SbAs (R3m) | vdW-DF2 | mean atomic volume: 32.9 A^3/atom [experiment: SbAs (R-3m): volume 25.35 Å³/atom (diffraction)]
Pb5S2I6 (C2/m) | BEEF-vdW | lattice parameter along the a axis: 15.135 Å | b lattice parameter: 4.560 Å | c: 15.239 Å | angle β between lattice vectors a and c: 98.72 degrees [experiment: a = 14.338, b = 4.437, c = 14.552 Å (single crystal, single-crystal X-ray diffraction, on the paper's own axes)]
rhombohedral TiF3 (R-3c) | r2SCAN+D4 | net magnetic moment μ: 0.25 μB/atom
FeBr2 (P-3m1) | HSEsol | Fe spin moment: 3.61 μB [experiment: ordered moment 4.4 μB (CdI2-type, for Fe)]
Cs2Cd3Te4 (Ibam) | hybrid DFT (HSE06) | lattice parameter along the a axis: 6.858 Å | b lattice parameter: 13.322 Å | c: 15.733 Å [experiment: a = 6.667, b = 13.01, c = 15.39 Å (diffraction, on the paper's own axes)]
ZnSc2S4 thiospinel | PBE0 | calculated energy gap: 2.26 eV [experiment: optical gap 2.1 eV (at 300 K, by optical measurement)]
YbTe (Fm-3m) | rev-vdW-DF2 (remark: the same as its TO mode, since it is a metal in this method) | LO phonon frequency at Γ: 120 cm⁻¹ [experiment: zone-centre LO phonon 145 cm⁻¹ (IR)]
Cs2Hg6S7 (P42nm), r2SCAN+rVV10 optimized structure | mBJ | calculated energy gap: 1.56 eV [experiment: band gap 1.63 eV (tetragonal)]